DFT results

Compound	Symmetry	Case	experimental value	Functional	Remark	Result
tetragonal Y₃Pt₅Cu₂ (311)	P4/mbm, #127	-	-	the study of adsorption in HSE06+D4 (starting from r2SCAN's structures)	-	CO adsorption energy (HSE06+D4) -1.93 eV
Hf3ZnO	Cmcm	-	-	r2SCAN+rVV10	-	density 12.79 g/cc; decomposition energy (negative if stable) 32 meV/atom; cohesive energy of the solid 6.18 eV atom⁻¹; total DOS at the Fermi energy 0.51 per eV per atom
Y3SnSe2	C2/m	(10-1) surface	-	r²SCAN	-	specific surface energy 0.6 J/m²
cubic holmium pyrogermanate	Fd3̄m, #227	-	-	HSE	4f levels left out	calculated minimum direct band gap 5.38 eV; calculated band gap with SOC 5.26 eV
alpha-tantalum hemicarbide	-	-	-	r²SCAN	-	γ (most stable face and termination, C-rich limit) 3.13 J/m²; C-rich-limit work function ϕ of the energetically favoured termination of the easiest-to-form face 4.95 eV
tetradymite (Bi2Te2S)	R-3m	-	volume = 32.48 Å³/atom (diffraction)	r2SCAN+rVV10	-	volume per atom 32 Å^3/atom
triclinic LaNi₄O(AsO₃)(AsO₄)₂ (101)	P1, #1	-	-	r²SCAN	may be polar	specific surface energy 0.7 J/m²
Th2Zn2In	Cmmm	(041) surface	-	r²SCAN	-	specific surface energy 1.2 J/m²
hexagonal LaRh₃Cu₂	P6/mmm, #191	-	-	r2SCAN+rVV10	-	bulk modulus K 161 GPa
triclinic Li₁₂Pa₃IrSe₁₆	P1, #1	-	-	r²SCAN	the magnetic order is undecided	magnetization M 0.1 μB/atom
rhombohedral HfNbC₂ (101̄4)	R3̄m, #166	-	-	r2SCAN+rVV10	-	specific surface energy 2.0 J/m²
anti-ThCr2Si2-type Gd₂BiO₂ (101)	-	-	-	r2SCAN+rVV10	-	work function φ 3.5 eV
orthorhombic LuCrB₄	Pbam, #55	-	-	HSE	-	calculated E_gap 0.0 eV
tetragonal SrSmAlO₄ (110)	I4mm, #107	-	-	r²SCAN	-	specific surface energy 1.4 J/m²
LiZnAs	P4/nmm	-	LiZnAs (zincblende, F-43m): density = 4.58 g/cm³	r²SCAN	-	density 4.68 g/cc; decomposition energy (negative if stable) 74 meV/atom; cohesive energy of the solid 2.52 eV atom⁻¹
cubic Nb₂F₅	Im3̄m, #229	-	-	r2SCAN+rVV10, without spin-orbit coupling, over all directions	or more	average electron effective mass 50.00 m_e
BiS2	C2/m	-	-	rev-vdW-DF2	-	E_form -0.3 eV atom⁻¹
Sr3Ga2O6	P1	-	-	r2SCAN0	-	magnetization M 0.0 μB/atom
monoclinic MgInF₅ (102̄)	C2/c, #15	-	-	r²SCAN	-	CO adsorption energy with the functional used in this calculation -0.464 eV
cubic ThAg₂Cd (331)	Fm3̄m, #225	-	-	r²SCAN	-	specific surface energy 1.2 J/m²
MgNb2Al4	I4/mmm	-	-	r²SCAN	-	surface energy weighted by Wulff facet area fractions 1.58 J/m²; relative area of the most exposed facet family in the Wulff construction 29 %; flatness of the equilibrium crystal habit 1.13; Wulff shape elongation 1; equilibrium morphology sphericity 0.96; energy of formation of a 5 nm nanocrystal 0.053 eV atom⁻¹
Y3Pd2Ge3	Cmcm	-	-	r²SCAN	-	volume per atom 20 Å^3/atom
monoclinic Y₃FeGe₃	C2/m, #12	-	-	r²SCAN	-	magnetization M 0.0 μB/atom
BaSrTi2O6	I4mm	(110) surface	-	r²SCAN	from the mean of two faces 3.3 eV apart	semilocal ionization energy 4.96 eV; semilocal electron affinity χ = E_vac − EC 2.70 eV
tetragonal TiZn₈Si₇Sb₁₆ (112)	I4̄, #82	-	-	r²SCAN	may be polar	specific surface energy 0.7 J/m²
triclinic Pb₅Ti₅O₁₄	P1, #1	-	-	GGA-PBEsol	-	shear modulus G 44 GPa; E 113 GPa
orthorhombic CuIn₃P₂Te₂	Cmm2, #35	-	-	r²SCAN	-	E_form -0.3 eV atom⁻¹
monoclinic Ba₃PdZn₂	C2/m, #12	-	-	r²SCAN	-	E_form -0.3 eV atom⁻¹
rhombohedral TlY₃O₆	R3̄, #148	-	-	HSE	-	minimum direct CB1–CB2 splitting near the CBM (HSE06, up to 5 eV) 1.38 eV
BaAs2P	C2/m	-	-	r2SCAN+rVV10	-	volume per atom 26 Å^3/atom
Y2Rh3Al	R-3m	(12-32) surface	-	r2SCAN+rVV10	-	work function φ 3.6 eV
hexagonal Ti₂Ni₃Zn (202̄1)	P6₃/mmc, #194	-	-	r²SCAN	-	specific surface energy 2.2 J/m²